Simulation summary

## VWC in Pmn2₁, #31, under uniaxial strain of +1.6% in the [100] direction, other dimensions fixed
GGA-PBE results
DOS within ~0.2 eV of E_F: 0.544 states/eV per atom
energy relative to the unstrained structure: 4.204 meV atom⁻¹
uniaxial stress (+ tensile, − compressive): 7.373 GPa

## inverse Heusler Mn₂RuSi
GGA-PBEsol results
remark: doubtful
DOS within ~0.2 eV of E_F: 0.308 states/eV per atom
Fermi-surface average of v_F: 2.392 10⁵ m/s
spin polarization near the Fermi level: 79.09 %
largest atomic spin magnetic moment: 2.465 μB

## TiRuNiPt in P4mm
LAK results
DOS within ~0.2 eV of E_F: 1.026 states/eV per atom
Fermi-surface average of v_F: 2.201 10⁵ m/s

## MgCu2 in P6/mmm
PBE+D3(BJ) results
remark: doubtful
DOS within ~0.2 eV of E_F: 0.374 states/eV per atom
Fermi-surface average of v_F: 9.005 10⁵ m/s

## TaVN₂ in Amm2, #38, biaxially strained by +1.6% in the (001) plane, cell otherwise fixed
r²SCAN results
remark: doubtful
DOS within ~0.2 eV of E_F: 0.074 states/eV per atom

## Ta₅W₃ in Im-3m, #229
BLYP results
DOS within ~0.2 eV of E_F: 0.945 states/eV per atom

## In₂AsSb in R-3m, #166, +1% (10-10) biaxial strain
GGA-PBE results
DOS within ~0.2 eV of E_F: 0.546 states/eV per atom
energy relative to the unstrained structure: 1.253 meV atom⁻¹
average in-plane stress (tensile positive): 0.733 GPa

## HgBiO₂ in P4mm, #99
PBE+D3(BJ) results
DOS within ~0.2 eV of E_F: 1.010 states/eV per atom
Fermi-surface average of v_F: 1.577 10⁵ m/s

## WTiO₄ in Cmmm, #65, under +3.6% shear between [100] and [001]
GGA-PBEsol results
DOS within ~0.2 eV of E_F: 0.617 states/eV per atom

## HfWO₄ in P4/mmm, #123, under uniaxial strain of +1.5% in the [001] direction, other dimensions fixed
GGA-PBE results
DOS within ~0.2 eV of E_F: 0.780 states/eV per atom

## C15 ZrZn2 in Fd-3m, at 7.5 GPa
GGA-PBEsol results
DOS within ~0.2 eV of E_F: 1.218 states/eV per atom
temperature of fusion (T_fus): 1688 K
experiment: ZrZn2 (Fd-3m) at ambient pressure: melting point = 1453 K (quoted from phase-diagram compilations)

## sederholmite (NiSe), at 5 GPa
SCAN results
DOS within ~0.2 eV of E_F: 0.596 states/eV per atom
Fermi-surface average of v_F: 4.317 10⁵ m/s